Calculated properties

compound & symmetry & system & expt. & theory & remark & result \\
\hline
ScCoGe & P6̄2m & (101̄0) surface plane, t_film = 5.5 Å & - & DFT (PBEsol) & - & mean distance to the nearest neighbour 2.486 Å; distance between the film's outermost nuclei 4.535 Å; shortest distance between two atoms 2.392 Å \\
Cu₂GeS₃ & Imm2 & In_Ge defect, 1 out of 5 & - & optPBE-vdW & doubtful: it includes the strain energy of another functional's geometry & substitution energy -0.63 eV \\
HfS₃ & P2₁/m & Zr_Hf defect, 1 out of 12 & - & r2SCAN+D3(BJ) & - & substitution energy -0.19 eV \\
In₈PoS₇Se₄ & P1 & far configuration & - & DFT (PBEsol) & - & interaction energy of the pair (negative for attraction) -0.037 eV \\
CoFe & P3̄m1 & - & CoFe (Pm-3m): ordered moment = 2.9 μB (for Fe, ordered alloy, neutron diffraction and magnetometer) & r2SCAN+rVV10 & - & density of states within about 0.4 eV of the Fermi level 0.443 states/eV per atom; spin polarisation near the Fermi level -46.47 %; largest spin moment on one atom 3.036 μB \\
Sb2AsS2 & C2/m & - & - & HSE06+D3 & - & theoretical smallest direct gap 0.827 eV \\
MgSc₃N & P1 & S_N defect (site 2 of 2), 1 out of 6 & - & HSE06 hybrid DFT & - & substitution energy 0.45 eV \\
BeHg₃S₄ & P4̄3m & - & - & optB86b-vdW & - & volume 22.7 Å³ per atom \\
TiBi₂ & Fddd & (010) surface plane, t_film = 5.1 Å & - & HSE06 hybrid DFT & - & work function 4.08 eV \\
SrRh₆As₄ & P6̄m2 & Ge_As defect (9-fold site), 1 out of 12 & - & TM & - & density of states within about 0.4 eV of the Fermi level 0.477 states/eV per atom \\
Y₅Rh₂Pd & Fmmm & neutral Nᵢ defect, 32-atom simulation cell & - & r2SCAN meta-GGA & - & density of states within about 0.4 eV of the Fermi level 0.721 states/eV per atom \\
LaPdCuGa & R3m & (112̄0) surface plane, t_film = 8.7 Å & - & DFT (PBEsol) & - & surface energy 1.22 J/m² \\
NaSnF₂Br & P2₁/m & - & - & DFT-LDA & doubtful: it includes the strain energy of another functional's geometry & formation energy -2.22 eV per atom \\
Hf2VZn & P4/mmm & - & - & DFT (PBEsol) & - & lattice constant a 3.267 Å; lattice constant c 6.487 Å; density 11.35 g/cm³; mean distance to the nearest neighbour 2.808 Å; shortest distance between two atoms 2.792 Å \\
LaPtAs & P6₃/mmc & Pb_As defect, 1 out of 12 & - & r2SCAN meta-GGA & - & lattice constant a 4.404 Å; lattice constant c 16.34 Å; mean distance from the doped site to its 3 nearest neighbours 2.706 Å; change in volume per atom 1.528 % \\
Pd₄Cu₃In₂ & C2/m & - & - & r2SCAN meta-GGA & - & lattice constant a 8.255 Å; lattice constant b 4.068 Å; lattice constant c 8.198 Å; density 10.46 g/cm³; mean distance to the nearest neighbour 2.646 Å; β of the conventional cell 102.7 ° \\
AgCu2Al4 & I4mm & - & - & DFT (PBEsol) & without LO-TO splitting & highest zone-center phonon 272 cm⁻¹ \\
Th₂N₂S & P3̄m1 & (112̄0) surface plane, t_film = 15.9 Å & - & DFT (PBEsol) & - & electron affinity 2.24 eV \\
Zr₂Pt₉Sn & P4/mmm & Ni_Pt defect (site 2 of 4), 1 out of 18 & - & r2SCAN meta-GGA & - & lattice constant a 4.005 Å; lattice constant c 12.07 Å; mean distance from the doped site to its 12 nearest neighbours 2.806 Å; change in volume per atom -1.016 % \\
Au₂AgZn & R3̄m & (101̄0) surface plane, t_film = 8.4 Å & - & HISS & doubtful: the cells may differ in a second way, such as a distortion that only some of them made, so their differences needn't come from the stated change & density of states within about 0.2 eV of the Fermi level 0.261 states/eV per atom \\
Sr₂AlGeP & P2₁/m & (010) surface plane, t_film = 4.2 Å & - & DFT (PBEsol) & - & theoretical smallest direct gap 0.528 eV \\
TaPd₅Zn₄ & P4/mmm & (110) surface plane, t_film = 4.0 Å & - & HSE06 hybrid DFT & - & density of states within about 0.2 eV of the Fermi level 0.426 states/eV per atom \\
FeCo₂NiSe₆ & R3 & neutral V_Se defect (site 2 of 2), 30-atom simulation cell & - & r2SCAN meta-GGA & - & density of states within about 0.4 eV of the Fermi level 0.515 states/eV per atom; spin polarisation near the Fermi level 7.84 %; net spin moment of the cell 10.63 μB; largest spin moment on one atom 2.783 μB \\
Mg₄Bi₂N & I4/mmm & (100) surface plane, t_film = 8.7 Å & - & r2SCAN meta-GGA & - & mean distance to the nearest neighbour 2.388 Å; distance between the film's outermost nuclei 6.948 Å; shortest distance between two atoms 2.102 Å \\
TiWMo₂Co₁₂ & P6̄m2 & Re_Mo defect, 1 out of 6 & - & r2SCAN+rVV10+SOC & - & density of states within about 0.4 eV of the Fermi level 0.855 states/eV per atom \\
Ba₂Mg₆Sn₃ & P6̄2m & (101̄0) surface plane, t_film = 15.1 Å & - & HSE06 hybrid DFT & - & theoretical band gap 0.00 eV \\
Hf2Ti2Se5Te3 & Pm & sheet, 2 layers & - & DFT-LDA & - & density of states within about 0.2 eV of the Fermi level 0.317 states/eV per atom \\
Sc₂SbTe & P4/mmm & (110) surface plane, t_film = 11.6 Å & - & DFT (PBEsol) & - & surface energy 0.49 J/m² \\
RuPtNi₂Al₄ & P4mm & - & - & DFT (PBEsol) & - & lowest optical phonon at the zone centre (negative if imaginary) 84.82 cm⁻¹ \\
Ta5Rh4Pt & P4/mmm & - & - & HISS & - & density of states within about 0.2 eV of the Fermi level 0.586 states/eV per atom \\
NaBa₃BiO₆ & R3̄c & F_O defect, 1 out of 24 & - & r2SCAN meta-GGA & - & substitution energy -1.45 eV \\
alpha-Bi₂Te₃ & - & Sb_Te defect (3-fold site), 1 out of 21 & undoped Bi2Te3 (rhombohedral tetradymite, R-3m): band gap = 0.17 eV & r2SCAN+D3(BJ) & - & theoretical widest gap near the Fermi level 0.550 eV; theoretical gap between filled and empty levels 0.000 eV \\